{"formula": "FeGaAl", "sg": "I4mm", "case": "under an applied pressure of 6 GPa", "xc": "PET-OMat-S (machine-learned potential)", "volume per atom [Å³ per atom]": 12.4}
{"formula": "ordered Ti0.25Zr0.75SSe", "sg": "P3m1", "case": "ε_[1-100] = +1%, uniaxial", "xc": "rev-vdW-DF2", "volume per atom [Å³ per atom]": 23.0}
{"formula": "MnCu4S5", "sg": "I-4", "case": "under biaxial strain of +2% in the (001) plane", "xc": "GGA-PBEsol", "volume per atom [Å³ per atom]": 17.1}
{"formula": "SbN9", "sg": "R-3", "xc": "r²SCAN+D3(BJ)", "volume per atom [Å³ per atom]": 14.0}
{"formula": "RuNi2Al3", "sg": "P-3m1", "xc": "GGA-PBEsol", "volume per atom [Å³ per atom]": 12.3}
{"formula": "ordered MoPdGe0.5Si0.5", "sg": "Pmc21", "xc": "GGA-PBEsol", "volume per atom [Å³ per atom]": 14.4}
{"formula": "CsZnCdBO3Cl2", "sg": "R3", "xc": "PET-OMat-S+D3(BJ) (machine-learned potential)", "volume per atom [Å³ per atom]": 25.0}
{"formula": "ordered Li0.5Na0.5BiTe2", "sg": "Imma", "case": "Imma configuration, 46% heteroatomic pairs", "xc": "r²SCAN", "volume per atom [Å³ per atom]": 31.4}
{"formula": "Nb4MoSi3C8", "sg": "P3m1", "case": "+1.6% biaxial strain in the (0001) plane", "xc": "r²SCAN", "volume per atom [Å³ per atom]": 12.9}
{"formula": "ordered Cs0.5Rb0.5Br0.5I0.5", "sg": "P4/mmm", "case": "ε_[100] = -3%, uniaxial", "xc": "optB88-vdW", "volume per atom [Å³ per atom]": 49.6}
{"formula": "Pb5HgSe6", "sg": "C2/m", "case": "under biaxial strain of +1.5% in the (001) plane", "xc": "GFN1-xTB (tight binding)", "volume per atom [Å³ per atom]": 25.8}
{"formula": "C3H5N3O8", "sg": "Cmc21", "case": "-0.5% biaxial strain in the (001) plane", "xc": "rVV10", "volume per atom [Å³ per atom]": 10.0, "measured": "unstrained C3H5N3O8 (Cmc21): volume = 10.48 Å³/atom (293 K, diffraction)"}
{"formula": "ordered Sn0.5Ge0.5Se", "sg": "Pmc21", "xc": "r²SCAN+rVV10", "volume per atom [Å³ per atom]": 25.3}
{"formula": "Zn2SeO", "sg": "P-4m2", "xc": "GGA-PBEsol", "volume per atom [Å³ per atom]": 16.2}
{"formula": "Cu2InGaS4", "sg": "I-42m", "case": "at 1.5 GPa", "xc": "r²SCAN", "volume per atom [Å³ per atom]": 19.5}
{"formula": "TiSn3S6Se2", "sg": "C2", "case": "+1.6% biaxial strain in the (100) plane", "xc": "GGA-PBEsol", "volume per atom [Å³ per atom]": 23.5}